Simulation summary

crystal; symmetry; functional; result; measured
UAuSi; P-6m2; r²SCAN; magnetization M 0.00 μB per atom; -
defect chalcopyrite CdAl2Se4; -; r²SCAN; ε_∞ (r2SCAN) 5.61; -
CsInBr3; P-3m1; r2SCAN+rVV10; ΔH_f -1.38 eV per atom; -
Rb2SnBi2; Ibam; PBE; magnetization M 0.00 μB per atom; -
KBF4; F-43m; HSE06; atomic volume 16.3 Å3/atom; KBF4 (Pnma): volume 13.90 Å³/atom (diffraction)
KRhSn2S6; P-31m; r²SCAN; magnetization M 0.00 μB per atom; -
V2TcO6Cl2; P-3m1; r2SCAN+rVV10; "maximum local magnetic moment 1.42 μB; saturation magnetization 0.00 T; energy of the lowest non-ferromagnetic order relative to the ferromagnetic state -84.5 meV per magnetic atom"; -
RbSc(SO4)2; P-3; an optimally tuned hybrid (PBE-based); "short-range HFX fraction α_SR (tuned) 40.7 %; WF spread Ω for the orbital used to tune the hybrid 3.08 Å²"; -